r²SCAN predicts that Cd5S3Te2 (space group I-4m2) (uniaxially strained by -2.25% along [001]) (remark: without LO-TO splitting) has an ω_max(Γ) of 269 cm^-1.
TASK predicts that GePd2SiTi2 (space group R3m) has an average electron effective mass of 1.20 m_0.
r2SCAN+D3(BJ) predicts that Cl6MgZn2 (space group C2/m) (remark: without LO-TO splitting) has an ω_max(Γ) of 339 cm^-1.
GGA-PBEsol gives BiGaO2S (space group P4mm) a static k value of 26.6.
GGA-PBEsol predicts that IKMgTe (space group P3m1) has a compression modulus of 21 GPa.
GGA-PBEsol predicts that Cl2FNa (space group P4/mmm) (remark: without LO-TO splitting) has an ω_max(Γ) of 475 cm^-1.
TPSS predicts that MoRu3Si2 (space group P4/mmm) has a heat of formation of -0.51 eV per atom.
SCAN predicts that InLa2Sn (space group P4/mmm) has a volume of 30.2 Å^3/atom.
r2SCAN+rVV10 predicts that CaS5Se3Zn7 (space group P3m1) has an average electron effective mass of 0.21 m_0.
SevenNet-0 (machine-learned potential) gives C4Ti3W (space group R-3m) a volume of 10.3 Å^3/atom.
EAM (force field) predicts that AlCo2Ni (space group P4/mmm) (at 12 GPa) (remark: doubtful: it relaxed to a cell whose proportions differ from the given one's by over 8%) has a volume of 11.4 Å^3/atom.
rev-vdW-DF2 predicts that CuIn2Sn (space group Pm) has a DOS near E_F (about ±0.2 eV) of 0.409 states/eV per atom and a mean carrier speed at the Fermi energy of 8.448 10⁵ m/s.
r²SCAN predicts that CuInNiRh (space group F-43m) has a density of 10.18 g/cm³, a mean NN distance of 2.621 Å, a lattice parameter a of 6.053 Å and an average nearest-neighbor distance at the 8-coordinate In site of 2.621 Å.
PET-OMat-S (machine-learned potential) predicts that Al4HfV2 (space group I4/mmm) has a heat of formation of -0.32 eV per atom.
TASK predicts that wolframite-type O4ScTa (uniaxially strained by -2% along [100]) has a calculated E_g of 5.23 eV.
HSE predicts that BrO4Sc3 (space group P4/mmm) has a calculated direct band gap of 3.042 eV.
r²SCAN gives AgAl2CuO4 (space group P-6m2) (remark: doubtful) a m_h* (harmonic average over directions) of 6.457 m_0.
rVV10 predicts that Mo2PtS8W (space group P-6m2) (remark: without LO-TO splitting) has an ω_max(Γ) of 433 cm^-1.
GGA-PBEsol gives scheelite GeO4Zr (-1.5% equibiaxial strain in (001)) a strain energy per atom of 6.963 meV per atom and a mean in-plane stress σ_∥ (positive = tensile) of -7.256 GPa.
WC predicts that LaAgO2 (space group P63/mmc) has a calculated E_g of 2.87 eV.
GGA-PBEsol predicts that Cd7MgS8 (space group P3m1) has a frequency of the lowest Γ-point optical mode (negative values denote imaginary frequencies) of 40.12 cm^-1, a mean clamped-ion dielectric constant of 5.883, a mean phonon thermal conductivity κ_ph at a temperature of 300 K of 8.280 W/mK, a κ_lat ⊥ c at 300 K of 8.101 W/mK, a κ_ph ∥ c at 300 K of 8.639 W/mK and a Tr(κ_L)/3 at 300 K with zero isotopic mass variance of 8.513 W/mK.
PBEsol+D3(BJ) predicts that AgAlCd2Te4 (space group I-42m) has a m_h* (harmonic average over directions) of 0.225 m_0.
GGA-PBEsol predicts that V4FeW3 (space group Im-3m) has a polycrystalline transverse sound velocity of 3.008 km/s and a θ_D^el of 420.4 K.
Experiment gives MgSe (Fm-3m) a bulk modulus of 62.8 GPa (powder, energy-dispersive X-ray diffraction under pressure). PET-OMAD-S (machine-learned potential) gives MgSe (space group Cmc21) a compression modulus of 49 GPa.
r²SCAN gives Al3InSe4 (space group Pm-3m) (uniaxially strained by +0.8% along [110]) (remark: without LO-TO splitting) an ω_max(Γ) of 182 cm^-1.
mBJ gives La2VAsO8 (space group I-4m2) a calculated E_g of 4.21 eV.
HSEsol predicts that S2SeSnZn2 (space group P3m1) has a calculated direct band gap of 1.993 eV and a m_h* (harmonic average over directions) of 0.583 m_0.
PET-OMAD-S (machine-learned potential) gives HfO4Sn (space group I-4m2) (-0.8% equibiaxial strain in (110)) a volume of 13.8 Å^3/atom.
r²SCAN predicts that chalcopyrite BeP2Sn has a calculated E_g of 1.22 eV.
Measurements on unstrained MnPd (CuAuI type, P4/mmm) find an ordered moment of 4.4 μB (for Mn, 298 K, neutron diffraction). PBEsol+SOC gives CsCl-type MnPd (shear strain of +5.4% between the [110] and [001] directions) (remark: not the ground state) a DOS near E_F (about ±0.2 eV) of 0.582 states/eV per atom, a largest on-site spin moment of 3.914 Bohr magnetons and a largest magnitude of the atomic orbital moment μ_L of 0.027 Bohr magnetons.
r²SCAN predicts that AlAsSeZn (space group R3m) has a m_h* (harmonic average over directions) of 0.283 m_0.
SOGGA gives AgAs2LiSr2 (space group P-4m2) a volume of 23.0 Å^3/atom.